Calculated properties

* LaYO$_3$ (Imma): r²SCAN+rVV10 structural energy difference relative to the Pnma form 38.77 meV/atom
* Be$_2$Zn$_2$STe$_3$ (Pmm2): GLLB-SC hole eff. mass (directional harmonic avg.) 0.321 m_e
* RbNa2BN2 (I4/mmm): DFT (PBEsol) m$_e$* 0.39 m_e
* SnSe (P63mc): HSE12 theoretical band gap E$_g$ 0.41 eV; vs measured: SnSe (orthorhombic layered (GeS type), Pnma): band gap = 0.8 eV (single crystal, 300 K, optical reflectance)
* rock-salt ZnO (Fm-3m): DFT (PBEsol) total (electronic + ionic) dielectric constant 25.6; vs measured: ZnO (P63mc): static permittivity = 9 (300 K, bulk material)
* Al$_2$NiSi (P6$_3$/mmc): MACE-MPA-0 (machine-learned potential) formation energy from the elements -0.16 eV atom⁻¹
* Ca$_3$SrNb$_2$O$_9$ (P-3m1): r2SCAN meta-GGA volume per atom 15.0 Å³/atom
* HgZn2S2Te (Imm2): PET-MAD-S 1.6 (machine-learned potential) VRH shear modulus G 22.50 GPa, E$_{VRH}$ 59.89 GPa, VRH Poisson's ratio 0.331, aggregate compressional wave velocity V$_P$ 3.873 km s⁻¹, transverse acoustic velocity v$_T$ in polycrystalline form 1.946 km s⁻¹, θ$_D$ from elastic constants 224.1 K
* Ir7Rh2 (P-31m): MACE-MPA-0 (machine-learned potential) VRH shear modulus G 211.1 GPa, E$_{VRH}$ 540.1 GPa, C$_{11}$ 709.7 GPa, C$_{12}$ 271.4 GPa, C$_{13}$ 244.7 GPa, C$_{33}$ 727.9 GPa
* VZn$_3$ (Fmmm): WC DOS near E$_F$ (about ±0.4 eV) 0.724 states/eV per atom, degree of spin polarisation around E$_F$ 57.07 %, largest on-site spin moment 1.925 μ_B
* NaICl$_2$ (C2/c), +2% biaxial strain parallel to (001): MACE-MPA-0 (machine-learned potential) lowest zone-centre optic mode frequency (negative when imaginary) 32.42 1/cm
* CdIn$_4$P$_4$S (R3m): DFT-LDA formation energy from the elements -0.30 eV atom⁻¹
* LaCuGa$_3$ (Fmm2): HSE06 hybrid DFT DOS near E$_F$ (about ±0.4 eV) 0.265 states/eV per atom
* W$_2$VMo$_3$Cr$_2$ (I4mm): MACE-MPA-0 (machine-learned potential) transverse acoustic velocity v$_T$ in polycrystalline form 3.121 km s⁻¹, θ$_D$ from elastic constants 427.4 K
* CdPb4SSe4 (I-4m2): HSE06 hybrid DFT theoretical band gap E$_g$ 1.15 eV
* RbNaCdS$_2$ (I-4m2): DFT (PBEsol) formation energy from the elements -0.92 eV atom⁻¹
* CsKBr$_2$ (R-3m), at a pressure of 1 GPa: DFT (PBEsol) (remark: without LO-TO splitting) maximum zone-center phonon frequency (no LO-TO splitting) 129 1/cm
* α-quartz GeO$_2$ (P3$_1$21), uniaxially strained by -1.6% along [1-100]: DFT (PBEsol) lowest zone-centre optic mode frequency (negative when imaginary) 114.7 1/cm, average high-frequency dielectric constant 3.226, mean long-wavelength refractive index 1.796; vs measured: unstrained GeO2 (P42/mnm): electronic permittivity = 4.4 (along c); unstrained GeO2 (quartz, P3121): refractive index = 1.735
* TaZrCN (R3m): PBEsol+SOC theoretical band gap E$_g$ 0.00 eV
* TiNH (F-43m), [001], [110] shear strain component = +4.5%: PET-OMat-S (machine-learned potential) lowest zone-centre optic mode frequency (negative when imaginary) 291.2 1/cm
* AcRhH$_6$ (R-3m): sX-LDA theoretical band gap E$_g$ 2.74 eV
* Al2Ga2P2NSb (Pmm2): HSE06 hybrid DFT lowest zone-centre optic mode frequency (negative when imaginary) 68.39 1/cm
* Rb$_2$CdF$_2$Cl$_2$ (I4/mmm): BEEF-vdW volume per atom 25.9 Å³/atom
* L12 Ni$_3$Fe (Pm-3m): DFT (PBEsol) DOS near E$_F$ (about ±0.2 eV) 0.742 states/eV per atom, average v$_F$ 2.972 10⁵ m/s, degree of spin polarisation around E$_F$ -57.50 %, largest on-site spin moment 2.870 μ_B; vs measured: ordered moment = 2.97 μB (Cu3Au type, for Fe, ordered, neutron diffraction)